Q: What does PBEsol give for CaCdSn2 intermetallic (space group P4/mmm)?
A: The ΔE_f is -0.4 eV per atom.

Task: estimate the r2SCAN result for Cs4O (cesium oxide) (space group I-43m).
Answer: ΔE_f -0.7 eV per atom

Task: estimate the PBE result for BaRh3Be2 intermetallic (space group P6/mmm).
Answer: ΔE_f -0.4 eV per atom

Measurements on GaS (P63/mmc) find a formation enthalpy of -194.1 kJ/mol (298 K).
Q: What does vdW-DF-cx give for β-GaS (space group P63/mmc)?
A: The ΔE_f is -0.7 eV per atom.

Q: What does r2SCAN give for Ba5Ca3Nb9O27 (barium calcium niobium oxide) (space group Cm)?
A: The ΔE_f is -3.1 eV per atom.

Task: estimate the r2SCAN result for HoCoSi2 (space group Cmcm).
Answer: ΔE_f -0.8 eV per atom

Task: estimate the r2SCAN result for RuOs3Si4 (ruthenium osmium silicide) (space group R3).
Answer: ΔE_f -0.5 eV per atom

Experimentally, MgSb2O6 (P42/mnm) has a formation enthalpy of -1743 kJ/mol, or -2.007 eV/atom (bystromite (tetragonal), powder, 298.15 K, high-temperature oxide melt solution calorimetry).
Task: estimate the r2SCAN result for MgSb2O6 (space group P42/mnm).
Answer: ΔE_f -2.0 eV per atom

Task: estimate the r2SCAN result for CoPdP (cobalt palladium phosphide) (space group P4/nmm).
Answer: ΔE_f -0.6 eV per atom

Task: estimate the r²SCAN+rVV10 result for CsPbBr3 (cesium lead tribromide) (space group P63/mmc).
Answer: ΔE_f -1.4 eV per atom

Q: What does r2SCAN give for PbCdF4 (lead cadmium fluoride) (space group R-3m)?
A: The ΔE_f is -2.5 eV per atom.

Task: estimate the r²SCAN+rVV10 result for Cs2K8U5O20 (cesium potassium uranium oxide) (space group C2/m).
Answer: ΔE_f -2.9 eV per atom